First-principles data

LDA run on BaCaTi₂O₆ (Imm2), +1% biaxial strain parallel to (001) finished: calculated E_g = 2.2 eV
PBEsol+D3(BJ) run on Ga5AlN6 (P3m1), -1% biaxial strain in the (0001) plane finished: calculated E_g = 2.2 eV
HSE06@PBE run on ordered GaTe₀.₂₅Se₀.₇₅ (P3m1), +2.25% axial strain along [11-20] at fixed cross-section (remark: doubtful: the step to a band edge, which was taken from another method's bands, may not hold here) finished: calculated E_g = 0.4 eV
PBEsol run on Cd₂InAlO₅ (P6₃/mmc) finished: calculated E_g = 0.3 eV
GW (G0W0@PBE) run on CaHI (P6₃/mmc) finished: calculated E_g = 4.3 eV
PBEsol run on h-ScN finished: calculated E_g = 0.3 eV [observed: ScN (Fm-3m): band gap = 0.9 eV]
PBEsol run on ThFe₄Al₈ (I4/mmm), uniaxially strained by -0.75% along [110] finished: calculated E_g = 0.0 eV
PBEsol0 run on In₃AlPAs₃ (P3m1) finished: calculated E_g = 1.5 eV
PBE0@PBE run on GeBi3SbTe7 (P3m1) finished: calculated E_g = 1.1 eV
HSE06@PBE run on InAlO₃ (R32), uniaxially strained by +1.5% along [0001] finished: calculated E_g = 4.1 eV
r2SCAN run on MnCoPd₃Pt₃ (P-4m2) finished: calculated E_g = 0.0 eV
TPSS run on ScAlN2 (I41/amd) finished: calculated E_g = 1.0 eV
PBE run on SrMgH₄ (Cmc2₁), at 6 GPa finished: calculated E_g = 2.4 eV
PBE run on HgBe3S4 (Pm), at 4.5 GPa finished: calculated E_g = 1.9 eV
HSE06@PBE run on ordered CdS₀.₅Se₀.₅ (P3m1) finished: calculated E_g = 1.5 eV
HSE06 run on CoAl₂O₄ spinel, +3.6% biaxial strain parallel to (001) finished: calculated E_g = 4.9 eV [observed: CoAl2O4 (Fd-3m): band gap = 3.9 eV (powder, nanostructure, diffuse reflectance)]